First-principles data

SevenNet-0 (machine-learned potential) predicts that AlB2-type ScB2 (-1.5% uniaxial strain parallel to [0001]) has a wavenumber of the lowest-lying optical phonon at the Brillouin zone centre (negative if imaginary) of 316.1 1/cm.

PBEsol+DMFT predicts that ScRhCu2 (I4/mmm) has a largest lasting magnetic moment of any d shell in the paramagnetic regime of 0.037 μ_B, a maximum instantaneous local moment of a d shell of 1.117 μ_B and a mass enhancement m*/m of 1.026.

PET-OMAD-S (machine-learned potential) predicts that ordered Sn0.3Si0.7 (I-4m2) (pressure: 1 GPa) (remark: without LO-TO splitting) has a top zone-centre optical mode of 473 1/cm.

r2SCAN predicts that Li2PdF3Cl (Amm2) has a cell volume per atom of 14.0 Å³/atom.

LDA predicts that TlHCl2 (R-3m) has an ε_s of 14.5.

PBEsol predicts that SrCaLa2Pt (P4/mmm) has a cell volume per atom of 37.6 Å³/atom.

PBEsol gives GaZn5 (P-3m1) a formation energy per atom of 0.03 eV/atom.

HSE06 predicts that MnCo2Sn (Fm-3m) (-1.5% biaxial strain parallel to (001)) has a calculated band gap of 0.00 eV.

SCAN gives TiNiCoAl (F-43m) (pressure: 8 GPa) a cell volume per atom of 11.7 Å³/atom.

HSE06 predicts that FrOsF6 (R-3m) (-2% biaxial strain parallel to (10-10)) has a magnetic moment of 0.38 μB per atom.

HSE12 predicts that stannite-type Cu2CdSnSe4 has a calculated band gap of 0.95 eV. Measurements on it find a band gap of 0.89 eV.

r²SCAN+D3(BJ) predicts that Sn2PtS4Se2 (C2/m) (+0.5% biaxial strain in the (100) plane) has a cell volume per atom of 22.9 Å³/atom.